| formula | space group | case | theory | remark | result | measured |
|---|---|---|---|---|---|---|
| Ba7Bi6InO21 | R-3, #148 | - | r2SCAN, from the optical spectrum | - | plasma energy of the free electrons 2.75 eV | - |
| SeO2 | P2_12_12_1, #19 | window: 700 1400 | HSE06+D3 | - | strongest Raman line between 700 and 1400 cm⁻¹ in HSE06 925 cm⁻¹; scattering efficiency of the strongest Raman line between 700 and 1400 cm⁻¹ in HSE06 659.1 10⁻⁹ per cm and steradian; scattering efficiency of all the Raman lines between 700 and 1400 cm⁻¹, longitudinal ones aside, in HSE06 686.9 10⁻⁹ per cm and steradian; share of the strongest Raman line between 700 and 1400 cm⁻¹ in the spectrum's area, in HSE06 30 %; highest vibration at Γ, without the longitudinal shift, in HSE06 1005 cm⁻¹ | - |
| Cs2BaCdBi2 | Pmc2_1, #26 | - | HSE06 | - | calculated least direct gap 0.41 eV | - |
| LiSbO3 | R3c, #161 | - | a switching path (energies and Berry phases in r2SCAN) | - | ideal switching field 8.8 MV/cm | - |
| GdLu3O6 | R3, #146 | - | HSE06 | - | volume 14 Å³/atom | - |
| ZnPt3O7 | P-1, #2 | temperature: 300 | Boltzmann equation in PET-MAD, on a structure that the potential relaxed and DFT didn't | - | mean lattice thermal conductivity at 300 K by the Boltzmann equation in a learned potential 44.88 W/(m K); lattice thermal conductivity in its best direction at 300 K by the Boltzmann equation in a learned potential 69.62 W/(m K); lattice thermal conductivity in its worst direction at 300 K by the Boltzmann equation in a learned potential 8.76 W/(m K); ratio of the best direction's lattice thermal conductivity to the worst's at 300 K by the Boltzmann equation in a learned potential 7.95; mean lattice thermal conductivity with one isotope of each element at 300 K by the Boltzmann equation in a learned potential 45.92 W/(m K); mean width of the phonons, as a share of their frequency, at 300 K by the Boltzmann equation in a learned potential 0.50 % | - |
| Ag2CdSnTe4 | I-4 | - | r2SCAN | - | density 5.85 g/cm³; energy above competing phases -9 meV/atom; cohesive energy 2.66 eV/atom | - |
| La3Ag3Bi4 | I-43d | temperature: 300 | r2SCAN | - | lattice thermal conductivity along c at 300 K by the Boltzmann equation in r2SCAN 1.45 W/(m K) | - |
| RuTeSe | Pmn2_1, #31 | - | HSE06 | - | net moment 0.0 μB/atom | - |
| CrRu3B8 | P-6m2, #187 | - | PBEsol | - | net moment 0.0 μB/atom | - |
| LiInS2 | I41/amd | - | r2SCAN | - | calculated band gap 1.4 eV | LiInS2 (orthorhombic, Pna21): band gap 3.57 eV (direct) |
| Ta4Fe5Sb4 | P-43m, #215 | - | r2SCAN | - | volume 16 Å³/atom | - |
| Ba8Mg3RuW4O24 | Pm-3m, #221 | - | r2SCAN+U | - | energy of formation -2.9 eV/atom | - |
| YSbO4 | P2/c, #13 | - | r2SCAN | - | shear modulus 71 GPa; Young's modulus 177 GPa | - |
| TaMo2S6 | Cmcm | - | isotropic Eliashberg theory in r2SCAN | - | superconducting temperature by isotropic Eliashberg theory in r2SCAN 0.9 K | - |
| Na2Ti3O7 | P2_1/m, #11 | temperature: 300 | r2SCAN+U | - | lattice thermal conductivity in its best direction at 300 K by the Boltzmann equation in r2SCAN+U 2.95 W/(m K); mean lattice thermal conductivity with one isotope of each element at 300 K by the Boltzmann equation in r2SCAN+U 2.22 W/(m K); share of the heat-carrying phonons' scattering that is by four-phonon collisions at 300 K by the Boltzmann equation in r2SCAN+U 19.3 %; free path beyond which half of the heat is carried at 300 K by the Boltzmann equation in r2SCAN+U 9.1 nm; lattice thermal conductivity along a at 300 K by the Boltzmann equation in r2SCAN+U 2.39 W/(m K); lattice thermal conductivity along b at 300 K by the Boltzmann equation in r2SCAN+U 2.95 W/(m K) | - |
| LiMg4Pd4GeSb3 | R3m, #160 | - | r2SCAN+rVV10 | - | volume 19 Å³/atom | - |
| Y2Au3Al5 | Cmc21 | - | r2SCAN | - | density 7.93 g/cm³; energy above competing phases 18 meV/atom; cohesive energy 4.37 eV/atom; states at Fermi level 0.29 per eV per atom | - |
| Na12MgZn12In4Ge16 | I-43m, #217 | (100) surface plane | r2SCAN | perhaps lowered by a distortion | surface energy 0.3 J/m2 | - |
| CoO(OH) | Pnma, #62 | - | r2SCAN+U | - | energy of formation -1.2 eV/atom | - |
| (SF3)(BF4) | P213 | no spin | r2SCAN+rVV10 | - | volume 13 Å³/atom | (SF3)(BF4) (Pnma): volume 13.77 Å³/atom (diffraction) |
| Li5Zr5Os4AlSn5 | I-4, #82 | - | r2SCANh | - | energy of formation -0.5 eV/atom | - |
| Re3CoOs | Amm2, #38 | - | r2SCAN | - | bulk modulus 359 GPa | - |
| ZnPt3O6 | Cmmm, #65 | - | r2SCAN | - | bulk modulus 221 GPa | - |
| MgPd3O6 | Cmmm | (021) surface | r2SCAN+rVV10 | - | surface energy 1.5 J/m2 | - |
| TiNbN2 | P4/mmm, #123 | - | r2SCAN | - | highest vibration at Γ, without the longitudinal shift 534 cm⁻¹; lowest optical vibration 172 cm⁻¹; root-mean-square frequency of the vibrations 355 cm⁻¹ | - |
| KLiMgSiS4 | I-4, #82 | - | r2SCAN+rVV10 | - | density 2.17 g/cm³; energy above competing phases 16 meV/atom; cohesive energy 4.04 eV/atom | - |
| AgCd2InSe4 | I-42m, #121 | temperature: 300 | Boltzmann equation in PET-MAD, on a structure that the potential relaxed and DFT didn't | - | mean lattice thermal conductivity at 300 K by the Boltzmann equation in a learned potential 1.19 W/(m K); lattice thermal conductivity in its best direction at 300 K by the Boltzmann equation in a learned potential 1.19 W/(m K); lattice thermal conductivity in its worst direction at 300 K by the Boltzmann equation in a learned potential 1.18 W/(m K); ratio of the best direction's lattice thermal conductivity to the worst's at 300 K by the Boltzmann equation in a learned potential 1.00; mean lattice thermal conductivity with one isotope of each element at 300 K by the Boltzmann equation in a learned potential 1.19 W/(m K); mean width of the phonons, as a share of their frequency, at 300 K by the Boltzmann equation in a learned potential 4.44 % | - |
| Mg3Sb2 | C2/m, #12 | - | r2SCAN | - | shear modulus 19 GPa; Young's modulus 48 GPa | Mg3Sb2 (P-3m1): shear modulus 15.7 GPa (resonant ultrasound spectroscopy), Young's modulus 41 GPa (approximate value) |
| KCd2AlTe4 | I-42m, #121 | - | DD-RSH-CAM with spin-orbit coupling | - | calculated band gap 1.2 eV | - |
| BaBC7 | Amm2, #38 | - | r2SCAN | - | density 3.27 g/cm³; energy above competing phases 26 meV/atom; cohesive energy 7.01 eV/atom; states at Fermi level 0.22 per eV per atom | - |
| ZnBe2Te3 | Imm2, #44 | temperature: 300 | Boltzmann equation in r2SCAN+rVV10 | - | mean lattice thermal conductivity in r2SCAN with dispersion forces at 300 K 21.5 W/(m K); lattice thermal conductivity in its worst direction at 300 K by the Boltzmann equation in r2SCAN 18.97 W/(m K); ratio of the best direction's lattice thermal conductivity to the worst's at 300 K by the Boltzmann equation in r2SCAN 1.32; mean width of the phonons, as a share of their frequency, at 300 K by the Boltzmann equation in r2SCAN 0.57 %; share of the lattice thermal conductivity that is tunnelling between modes at 300 K by the Boltzmann equation in r2SCAN 0.31 % | - |